compound & space group & system & functional & remark & result & observed \\
\hline
LiIO3 & P63 & +1% uniaxial strain along [0001] & r2SCAN & - & computed band gap 3.70 eV & unstrained LiIO3 (P63): band gap = 4.37 eV (298 K) \\
trigonal NiGeS$_3$ & P$\bar{3}$1m, trigonal & - & PBEsol+DMFT & - & largest paramagnetic-state d-shell local moment at long times 0.524 μB; maximum instantaneous local moment of a d shell 1.195 μB; quasiparticle mass renormalisation 1.718 & - \\
hexagonal CdZnSSe & P6$_3$mc, hexagonal & ε$_{biax}$ = +2% in the (10$\bar{1}$0) plane & HSE06 & - & unit-cell edge length c 13.66 Å; mass density 4.834 g/cm^3; average nearest-neighbor distance 2.441 Å; minimum distance from Cd to its nearest neighbors 2.545 Å; distance from Cd to its farthest first-shell neighbor 2.685 Å; ε$_⊥$ (normal to the (10$\bar{1}$0) plane) -1.817 % & - \\
Y2AsSb & P-3m1 & - & r2SCAN & - & mass density 5.621 g/cm^3; average nearest-neighbor distance 2.998 Å; a 4.222 Å; unit-cell edge length c 28.66 Å & - \\
scheelite-type CaMoO$_4$ & - & - & HSE06 & - & computed band gap 4.86 eV & band gap = 4.76 eV (single crystal, optical absorption edge) \\
tetragonal V-Al compound V$_2$Al & I4/mcm, tetragonal & - & SOGGA & - & cell volume per atom 14.0 Å^3/atom & - \\
Bi2Te3-type In$_2$Te$_3$ & - & under uniaxial strain of +0.75% in the [11$\bar{2}$0] direction & HSE06+D3(BJ) & - & computed band gap 0.00 eV & unstrained In2Te3 (α, F-43m): band gap = 1.2 eV (0 K) \\
trigonal AuScSe$_2$ (gold scandium selenide) & P3m1, trigonal & lattice fixed to that of AgScSe$_2$ & PBEsol & - & orientationally averaged effective hole mass (harmonic average) 0.261 m₀ & - \\
tetragonal MgSc$_2$SiN$_4$ & I$\bar{4}$2m, tetragonal & - & r2SCAN & - & Debye temperature from elastic constants 609.0 K & - \\
LaBi2 & Cmmm & - & HSE06 & doubtful: it includes the strain energy of another functional's geometry & formation energy from the elements -0.85 eV per atom & - \\
trigonal Nb$_3$TiGe$_2$Sn$_2$ & P3m1, trigonal & - & r2SCAN & - & mass density 7.482 g/cm^3; average nearest-neighbor distance 2.631 Å; a 3.694 Å; unit-cell edge length c 13.32 Å; average distance from the Ge site to its 6 nearest neighbors 2.559 Å & - \\
trigonal Mg$_2$Al$_2$Se$_5$ (magnesium aluminum selenide) & P$\bar{3}$m1, trigonal & P = 2 GPa & SCAN+rVV10 & doubtful & conduction-band effective mass 0.39 m₀ & - \\
trigonal In$_2$Al$_4$As$_3$Sb$_3$ & P3m1, trigonal & - & HSE06 & - & computed direct band gap 0.435 eV & - \\
trigonal Pd$_3$Sb$_2$S$_8$ & P$\bar{3}$m1, trigonal & - & r²SCAN+SOC & - & orientationally averaged effective hole mass (harmonic average) 1.420 m₀ & - \\
CrOCl & - & sheet, -0.5% uniaxial strain in its plane, at right angles to a shortest lattice vector & PBEsol+U & - & ionization energy 6.83 eV & - \\
monoclinic Sr$_2$Mn$_2$CP$_2$ & C2/m, monoclinic & - & r2SCAN & - & a 10.83 Å; b 3.859 Å; unit-cell edge length c 7.118 Å; mass density 4.802 g/cm^3; average nearest-neighbor distance 2.197 Å; lattice parameter β (conventional cell) 123.4 ° & - \\
Sn2Pb2SSe3 & P3m1 & at 4.5 GPa & PBEsol & - & computed direct band gap 0.290 eV & - \\
rhombohedral SrNiAgSi (strontium nickel silver silicide) & R3m, rhombohedral & lattice fixed to that of SrNiCuSi & r2SCAN & - & average nearest-neighbor distance 2.593 Å; average distance from the Ag site to its 6 nearest neighbors 2.549 Å & - \\
C12H10Br2ZnN2O4 & P-1 & - & MACE-MPA-0+D3(BJ) (machine-learned potential) & - & formation energy from the elements -0.49 eV per atom & - \\
hexagonal Ca$_2$AgAuAs$_2$ (calcium silver gold arsenide) & P$\bar{6}$m2, hexagonal & - & MACE-MPA-0 (machine-learned potential) & - & stiffness matrix element C44 24.18 GPa; ν$_{VRH}$ 0.292; polycrystalline longitudinal sound velocity 3.742 km/s; polycrystalline transverse sound velocity 2.029 km/s; Debye temperature from elastic constants 238.0 K & - \\
Pt3TeS3Se2 & P3m1 & -2% biaxial strain in the (0001) plane & rev-vdW-DF2 & - & cell volume per atom 19.8 Å^3/atom & - \\
orthorhombic HgWO$_4$ (mercury tungsten oxide) & Cmcm, orthorhombic & - & LDA & doubtful: it includes the strain energy of another functional's geometry & energy relative to the I41/a phase -4.88 meV/atom & - \\
V2NbSe4Te2 & P-6m2 & - & LDA & doubtful: the smearing may have much effect on the result & electronic DOS in a window of about ±0.2 eV centered on the Fermi energy 1.118 states/eV per atom; near-E$_F$ spin polarization -13.19 %; max. atomic spin moment m$_s$ 0.458 μB & - \\
AuZnGa2 & Cmcm & - & HSE06 & - & formation energy from the elements -0.14 eV per atom & - \\
MoSe2 & P21/m & -1.2% biaxial strain in the (001) plane & PBEsol+DMFT & - & largest paramagnetic-state d-shell local moment at long times 0.000 μB; maximum instantaneous local moment of a d shell 1.732 μB; quasiparticle mass renormalisation 1.060 & - \\
cubic Mg$_6$MnO$_8$ (magnesium manganese oxide) & Fm$\bar{3}$m, cubic & - & PBEsol+SOC & - & max. atomic spin moment m$_s$ 2.746 μB; maximum absolute m$_{orb}$ over all atomic sites 0.017 μB & - \\
orthorhombic Pt-Cu-Al compound Pt$_3$Cu$_2$Al & Cmmm, orthorhombic & - & SG4 & - & formation energy from the elements -0.52 eV per atom & - \\
tetragonal CdHg$_4$Se$_5$ (cadmium mercury selenide) & I$\bar{4}$, tetragonal & - & PET-OMAD-S (machine-learned potential) & - & minimum optical phonon frequency ω$_{min}$ at the Γ point (imaginary modes negative) 20.58 cm⁻¹ & - \\
Be2Si2BiAs3 & C2 & - & r2SCAN & - & orientationally averaged effective hole mass (harmonic average) 0.202 m₀; median optical excitation energy 4.226 eV & - \\
antiperovskite Sc$_3$InN & - & P = 4.5 GPa & WC & - & computed band gap 0.00 eV & - \\
tetragonal Sc$_8$Si (scandium silicide) & I4/mmm, tetragonal & - & MACE-MPA-0 (machine-learned potential) & - & formation energy from the elements -0.11 eV per atom & - \\
rhombohedral CsBiSSe & R3m, rhombohedral & ε$_{biax}$ = +1.6% in the (0001) plane & LDA & - & orientationally averaged effective hole mass (harmonic average) 0.689 m₀; strain energy E$_s$ 3.013 meV/atom; average in-plane normal stress (+ tensile, − compressive) 1.003 GPa & - \\